When the (110) B2 neptunium arsenide surface (d_slab = 7.3 Å) is calculated with MS-PBEl, the magnetization M is 2.04 Bohr magnetons per atom.
When the (100) MnCuCs2Cl6 surface (space group I4/mmm) (d_slab = 10.8 Å) is calculated with GGA-PBEsol, the magnetization M is 0.40 Bohr magnetons per atom.
We ran optB88-vdW on Cu3VZr2 (space group R-3m) and found that its magnetization M is 0.17 Bohr magnetons per atom.
We ran r²SCAN on the (11-20) FeTaB4 surface (space group P6/mmm) (d_slab = 7.7 Å) and found that its magnetization M is 0.32 Bohr magnetons per atom.
When the (110) neptunium dioxide surface (space group Fm-3m) (d_slab = 3.8 Å) is calculated with HSE, the magnetization M is 1.00 Bohr magnetons per atom.
We ran r2SCAN+rVV10 on iron metagermanate clinopyroxene and found that its magnetization M is 0.80 Bohr magnetons per atom.
When the (101) RhFe2Zr3 surface (space group P4/mmm) (d_slab = 12.0 Å) is calculated with r2SCAN+rVV10, the magnetization M is 0.37 Bohr magnetons per atom.
We ran GGA-PBEsol on the (110) surface of Ti5Zn4Al (space group P4/mmm) (7.9 Å film) (remark: doubtful) and found that its magnetization M is 0.20 Bohr magnetons per atom.
We ran HSE on the (100) VCuK2S4 surface (space group Fddd) (d_slab = 6.7 Å) and found that its magnetization M is 0.20 Bohr magnetons per atom.
We ran GGA-PBEsol on PbAgDy (space group P6_3mc) and found that its magnetization M is 1.59 Bohr magnetons per atom.
When the (100) InPt2Pr2 surface (space group P4/mbm) (d_slab = 7.7 Å) is calculated with GGA-PBEsol, the magnetization M is 0.90 Bohr magnetons per atom.
We ran GGA-PBEsol on Pt3Co (space group P4/mmm) and found that its magnetization M is 0.70 Bohr magnetons per atom. In the lab, Co0.25Pt0.75 (Pm-3m) shows a saturation moment per atom of 0.61 μB.
We ran mTASK on the (010) Li3SbNi2O6 surface (space group C2/m) (d_slab = 13.4 Å) and found that its magnetization M is 0.33 Bohr magnetons per atom.
We ran HISS on a slab model of the (11-20) surface of CuYP (approximately 8 Å thick, indexed in the ordered unit cell, with Co on the outermost Cu sites) and found that its magnetization M is 0.11 Bohr magnetons per atom.
When the (110) CrSc2F8 surface (space group C2/m) (d_slab = 5.1 Å) is calculated with r2SCAN+SOC, the magnetization M is 0.36 Bohr magnetons per atom.
We ran r2SCAN+D3(BJ) on a 2D sheet of CdI2-type vanadium(II) bromide (space group P-3m1) (2 monolayers) (remark: not the ground state) and found that its magnetization M is 1.00 Bohr magnetons per atom.
When the (11-20) AlPrH6 surface (space group R-3m) (d_slab = 15.7 Å) is calculated with HSE, the magnetization M is 0.25 Bohr magnetons per atom.
When MnS6F2 (space group C2/m) is calculated with r2SCAN+rVV10 (remark: not the ground state), the magnetization M is 0.56 Bohr magnetons per atom.
We ran r2SCAN+rVV10 on Mn12Si3Ge (space group Pm-3m) (remark: doubtful: the cell isn't fully relaxed) and found that its magnetization M is 0.25 Bohr magnetons per atom.
When Ni6CoFeB4 (space group Amm2) is calculated with r²SCAN, the magnetization M is 0.33 Bohr magnetons per atom.
We ran r2SCAN+rVV10 on the (11-20) Ni4Pt2Co surface (space group R3m) (d_slab = 3.9 Å) and found that its magnetization M is 0.95 Bohr magnetons per atom.
When the (110) Ti2CrTe4 surface (space group C2/m) (d_slab = 10.8 Å) is calculated with DFT-LDA, the magnetization M is 0.51 Bohr magnetons per atom.
When Ir2Fe (space group C2/m) is calculated with HSE12s (remark: not the ground state), the magnetization M is 1.40 Bohr magnetons per atom.
We ran GGA-PBEsol on the (100) NiRb2Cl5 surface (space group I4mm) (d_slab = 7.0 Å) and found that its magnetization M is 0.12 Bohr magnetons per atom.
When the (001) surface of Co2Cu2Al (space group I4/mmm) (14.2 Å film) is calculated with DFT-LDA, the magnetization M is 0.24 Bohr magnetons per atom.
We ran optB86b-vdW on the (10-10) Fe3As surface (space group P6_3/mmc) (d_slab = 8.7 Å) and found that its magnetization M is 1.65 Bohr magnetons per atom.
We ran r²SCAN on Al2Ir3Mn (space group P-3m1) and found that its magnetization M is 0.71 Bohr magnetons per atom.
We ran GGA-PBEsol on Mg5MnPt6 (space group Immm) and found that its magnetization M is 0.36 Bohr magnetons per atom.
When diiron phosphide (space group Pnma) is calculated with r²SCAN (remark: doubtful: it relaxed to a cell whose proportions differ from the given one's by over 8%), the magnetization M is 1.02 Bohr magnetons per atom. In experiments on Fe2P (hexagonal Fe2P type, P-62m), the saturation moment per atom is 0.9567 μB (magnetisation).
When the (100) GaCoFe surface (space group I4mm) (d_slab = 7.1 Å) is calculated with HSE, the magnetization M is 1.62 Bohr magnetons per atom.
When the (100) Cu2ErSi2 surface (space group I4/mmm) (d_slab = 5.9 Å) is calculated with GGA-PBEsol, the magnetization M is 0.49 Bohr magnetons per atom.
When KRbMnF5 (space group Pmmm) is calculated with optB88-vdW+U+SOC, the magnetization M is 0.50 Bohr magnetons per atom.